DFT results

LAK gives ordered Hf₀.₇₅Zr₀.₂₅O₂ in Pmm2 (remark: doubtful: it includes the strain energy of another functional's geometry) a formation energy of -3.86 eV/atom. DFT-PBEsol predicts that an isolated sheet of germanium selenide (biaxial in-plane strain ε = +6%) has an ionization potential of 5.32 eV. DFT-PBEsol predicts that cobalt antimony sulfide in P2₁3 ((001) biaxial strain, ε = -1.6%) (remark: without LO-TO splitting) has a highest-frequency Γ mode without LO–TO splitting of 364 cm⁻¹. PBE+rVV10L gives WSnTe₄ in P6̄m2 (remark: doubtful: it includes the strain energy of another functional's geometry) a formation energy of 0.03 eV/atom. SCAN predicts that SnAlSrH in P3m1 has a theoretical minimum vertical band gap of 1.402 eV. BLYP gives Zn₂Ti in P6₃/mmc a theoretical band-gap energy of 0.00 eV. MACE-MPA-0 (machine-learned potential) gives hafnium silicate in Pmma a cell volume per atom of 23.2 Å^3/atom. In experiments on HfSiO4 (I41/amd), the volume is 10.73 Å³/atom (diffraction). MEAM (force field) predicts that CoFe₂Mn in Pmmm (-1.5% uniaxial strain parallel to [100]) has a cell volume per atom of 11.6 Å^3/atom.